[r2SCAN] gamma′-AlPt₃, +1% biaxial strain parallel to (111): lattice constant a = 3.907 Å, crystal density = 17.06 g/cc, avg. NN distance rNN = 2.746 Å, shortest Pt–neighbor distance in the first coordination shell = 2.746 Å, distance from Pt to its farthest first-shell neighbor = 2.779 Å, (111) out-of-plane strain = -0.813 % [experiment: unstrained AlPt3 (L1_2, Pm-3m): a = 3.877 Å; unstrained AlPt3 (phase not stated): density 17.453 g/cm³ (X-ray)]
[HSE06] Ca₃GeO (Imma), uniaxial strain ∥ [010]: +1.5%: lattice constant a = 6.651 Å, unit-cell parameter b = 9.571 Å, c = 6.667 Å, crystal density = 3.269 g/cc, avg. NN distance rNN = 2.520 Å, shortest Ca–neighbor distance in the first coordination shell = 2.361 Å [experiment: Ca3GeO (Imma): a = 6.676, b = 9.441, c = 6.676 Å (single crystal, 100 K, single-crystal XRD, on the paper's own axes)]
[r2SCAN] Nb2PtPd3 (Pmm2), +1.5% biaxial strain in the (100) plane: lattice constant a = 2.788 Å, unit-cell parameter b = 3.998 Å, c = 8.572 Å, crystal density = 12.17 g/cc, avg. NN distance rNN = 2.788 Å, shortest Pt–neighbor distance in the first coordination shell = 2.788 Å
[PBEsol] AuInGeS4 (I-4): lattice constant a = 5.651 Å, c = 10.22 Å, crystal density = 5.216 g/cc, avg. NN distance rNN = 2.306 Å
[HSE06] AlNa₂H₅ (P4/mmm), +1.2% biaxial strain parallel to (110): lattice constant a = 5.353 Å, c = 3.435 Å, crystal density = 1.316 g/cc, avg. NN distance rNN = 1.932 Å, shortest H–neighbor distance in the first coordination shell = 1.718 Å, distance from H to its farthest first-shell neighbor = 1.736 Å
[r2SCAN] Mo4WAl (C2/m), -1% biaxial strain in the (001) plane: lattice constant a = 9.794 Å, unit-cell parameter b = 3.114 Å, c = 6.355 Å, crystal density = 10.74 g/cc, avg. NN distance rNN = 2.678 Å, shortest Mo–neighbor distance in the first coordination shell = 2.659 Å
[HSE06] Cu2ZnSiS4 (Pc), -1% uniaxial strain along [100]: lattice constant a = 6.082 Å, unit-cell parameter b = 6.424 Å, c = 9.623 Å, crystal density = 3.973 g/cc, avg. NN distance rNN = 2.201 Å, shortest Cu–neighbor distance in the first coordination shell = 2.300 Å [experiment: Cu2ZnSiS4 (Pc): a = 6.134 Å (synchrotron powder X-ray diffraction, on the paper's own axes); unstrained Cu2ZnSiS4 (orthorhombic, Pmn21): density 3.94 g/cm³]
[r2SCAN] BaPbAl4O8 (Pm): lattice constant a = 5.132 Å, unit-cell parameter b = 8.604 Å, c = 5.284 Å, crystal density = 4.724 g/cc, avg. NN distance rNN = 1.856 Å, angle β between the conventional lattice vectors a and c = 119.0 degrees
[PBEsol] NpTe (Pm-3m): lattice constant a = 3.685 Å, crystal density = 12.10 g/cc, avg. NN distance rNN = 3.192 Å
[r2SCAN] Co₂Ru₂NbTi (Imm2), +1.5% biaxial strain parallel to (010): lattice constant a = 4.844 Å, unit-cell parameter b = 4.914 Å, c = 7.026 Å, crystal density = 9.149 g/cc, avg. NN distance rNN = 2.570 Å, shortest Ti–neighbor distance in the first coordination shell = 2.838 Å
[r2SCAN] HfSc₂Ba₃O₉ (P-3m1): lattice constant a = 5.909 Å, c = 7.252 Å, crystal density = 6.242 g/cc, avg. NN distance rNN = 2.250 Å, shortest Sc–neighbor distance in the first coordination shell = 2.096 Å, distance from Sc to its farthest first-shell neighbor = 2.110 Å
[rev-vdW-DF2] Pt₂SnS₃Se₃ (Cm): lattice constant a = 12.03 Å, unit-cell parameter b = 3.721 Å, c = 9.193 Å, crystal density = 7.056 g/cc, avg. NN distance rNN = 2.457 Å, angle β between the conventional lattice vectors a and c = 105.7 degrees